Formula  Symmetry  Case  expt.  Functional  Remark  Result
chalcopyrite CuAlS2  I-42d  (110) surface, 5.7 Å film  -  PW91+U  doubtful: it includes the strain energy of another functional's geometry  γ_surf 0.6 J m-2
rhombohedral ordered Cd₀.₅Zn₀.₅Se  R3m  -  Cd0.5Zn0.5Se (alloy, F-43m): band gap = 2.1 eV (experimental value quoted from Adachi's 2009 compilation)  rSCAN  -  computed direct gap E_g,dir 1.078 eV
Fe2RuCo3Ni6  Cm  -  -  MACE-MPA-0 (machine-learned potential)  -  bulk modulus K 187 GPa
Ga3AlAs4  Cm  (010) surface, 10.2 Å film  Ga0.75Al0.25As (alloy, F-43m): band gap = 1.81 eV (film, 300 K, direct, reflectivity)  SCAN  -  computed bandgap energy 1.5 eV